Calculated properties

HISS predicts that Co2Pt7 in P-31m (on the lattice of Rh2Pt7) has a theoretical bandgap of 0.0 eV.

HSE06 gives TaNb2MoCo8 in P3m1 (at 2.5 GPa) a theoretical bandgap of 0.0 eV.

HSE06 predicts that SnMg2SiN4 in I-42m, no. 121 (+1% axial strain in the [001] direction) has a theoretical bandgap of 2.7 eV.

GW (G0W0 from PBE) predicts that wurtzite CdTe has a theoretical bandgap of 1.4 eV. Measurements on CdTe (wurtzite, P63mc) find a band gap of 1.53 eV (nanostructure, micro-photoluminescence).

HSE06 predicts that PtMgF6 in P-31c, no. 163 has a theoretical bandgap of 4.6 eV.

HSE06 predicts that Ca3Al2In4 in C2/m has a theoretical bandgap of 0.0 eV.

HSE06+D3 gives MgGeO3 in P21/m, no. 11 (-3% axial strain in the [010] direction) a theoretical bandgap of 5.4 eV. Experimentally, unstrained MgGeO3 (Pbca) has an optical gap of 5.68 eV (polycrystal, 295 K, diffuse reflectance).

HSE06 predicts that Mn2Co3Ge in P63/mmc has a theoretical bandgap of 0.0 eV.

HSE06 gives Ti3HfN2 in P4mm, no. 99 a theoretical bandgap of 0.0 eV.

HISS predicts that Cd5Zn2Hf4 in P2/m, no. 10 has a theoretical bandgap of 0.0 eV.

HSE06 gives zinc blende BeS in F-43m, no. 216 (+1% equibiaxial strain in (001)) a theoretical bandgap of 3.9 eV. When unstrained BeS (F-43m) is measured, the band gap is 5.5 eV.

HSE06 predicts that Pb3CdSnTe5 in R3m (R3m order with 29% unlike pairs) has a theoretical bandgap of 0.7 eV.